YSn3 intermetallic in Fm-3m, no. 225 / r2SCAN meta-GGA (remark: doubtful: the cell is unstable against strain in DFT) / elastic constant C11: 10.16 GPa / elastic constant C12: 79.37 GPa / elastic constant C44: 2.22 GPa
BaCr2Ga2O7 in C2/c / PBE+U / volume: 16.0 Å³ per atom
Li2AsBiO6 in R3, no. 146 / MACE-MPA-0 (machine-learned potential) / shear modulus (Hill average): 24.18 GPa / Young's modulus (Hill average): 64.53 GPa / elastic constant C11: 192.9 GPa / elastic constant C12: 91.36 GPa / elastic constant C13: 7.20 GPa / elastic constant C33: 80.27 GPa
GeSiP2O in Cc, no. 9 / SevenNet-l3i5 (machine-learned potential) (remark: without LO-TO splitting) / highest zone-center phonon frequency: 747 cm⁻¹
strontium titanium tin oxide (Sr2TiSnO6) in P4/m, no. 83 / MACE-MPA-0 (machine-learned potential) / volume: 12.9 Å³ per atom
Pb4SnSe5 in I4/mmm, +3% biaxial strain in the (001) plane / HSE06 hybrid DFT / calculated band gap: 0.50 eV
titanium molybdenum carbide (Ti3Mo3C5) in Cm, no. 8 / AM05 / volume: 10.8 Å³ per atom
lead titanium tin oxide (Pb2TiSnO6) in P4/mmm, no. 123, in the Ba2TiSnO6 lattice / DFT (PBE) / mean distance to the nearest neighbour: 2.198 Å / mean distance from the Pb site to its 12 nearest neighbours: 2.907 Å
delafossite-type CuTaN2 / DFT (PBE) / volume: 12.6 Å³ per atom [observed: volume = 12.38 Å³/atom (293 K, diffraction)]
scandium chloride (ScCl3), 2D sheet / WC / ionization potential: 8.13 eV
niobium cobalt silicide (Nb4CoSi) in P4/mcc, no. 124 / DFT (PBE) / largest spin moment on one atom: 0.000 μB
purple gold (AuAl2), +0.8% axial strain in the [001] direction / EAM (force field) / volume: 19.8 Å³ per atom [observed: unstrained AuAl2 (Fm-3m): volume = 18.00 Å³/atom (diffraction)]